| Crystal | Space group | Case | Functional | Remark | Result | experiment |
|---|---|---|---|---|---|---|
| trigonal CuCoFe | P3m1, No. 156 | on the lattice of FeCoPt | PBE | - | net magnetization 1.41 μB/atom | - |
| orthorhombic GaInScN3 | Imm2, No. 44 | +2.4% biaxial strain in the (001) plane, other dimensions held | PBEsol | - | ⟨d_NN⟩ 2.076 Å; min. Ga–1NN distance 2.023 Å; longest Ga bond length in the first coordination shell 2.027 Å | - |
| CuZnAlP2 | Pmmm | - | MACE-MPA-0 (machine-learned potential) | without LO-TO splitting | highest phonon wavenumber at q = 0 (without LO–TO splitting) 330 cm⁻¹ | - |
| tetragonal ordered Hg0.5Cd0.5Te | P-4m2, No. 115 | - | PBE | - | mean atomic volume 36.3 Å^3/atom | - |
| hexagonal close-packed Zn | - | - | PBEsol | - | electronic density of states near the Fermi level (within about 0.2 eV) 0.183 states/eV per atom; average Fermi velocity 14.37 10⁵ m/s; melting temperature T_m 660.8 K | melting point = 420 °C (approximate) |
| Nb2CAs MAX phase | - | - | PBEsol | - | mean atomic volume 14.0 Å^3/atom | - |
| rhombohedral AlSc4Y2N7 | R3m, No. 160 | - | PBE | - | heat of formation -1.67 eV/atom | - |
| tetragonal OsMnSrO4 | I4mm, No. 107 | - | MACE-MPA-0 (machine-learned potential) | - | minimum optical phonon frequency ω_min at the Γ point (imaginary modes negative) -174.4 cm⁻¹ | - |
| rhombohedral HfTi2SrO6 | R32, No. 155 | at 1.5 GPa | HSE06 | - | maximum local spin moment 0.625 Bohr magnetons | - |
| HgZn3S2Se2 | P3m1 | - | PBE | - | heat of formation -0.58 eV/atom | - |
| Ge2SbInTe5 | P3m1 | on the lattice of Ge2SbGaTe5 | HSE06 | - | calculated band gap 0.31 eV | - |
| hexagonal WPBr | P-6m2, No. 187 | - | PBE+D3(BJ) | - | mean atomic volume 17.8 Å^3/atom | - |
| triclinic SnZn4GeSi2N8 | P1, No. 1 | - | SevenNet-l3i5+D3(BJ) (machine-learned potential) | - | mean atomic volume 11.4 Å^3/atom | - |
| tetragonal ordered W0.5Mo0.5O3 | P4cc, No. 103 | -0.5% biaxial strain in the (001) plane | PBEsol | - | ε_⊥ (normal to the (001) plane) 0.179 % | - |
| hexagonal MoN | P63/mmc, No. 194 | - | rev-vdW-DF2 | - | mean atomic volume 10.0 Å^3/atom | MoN (P63mc): volume = 10.01 Å³/atom (diffraction) |
| ZnV3O7 | R-3 | - | r2SCAN | - | maximum local spin moment 0.940 Bohr magnetons | - |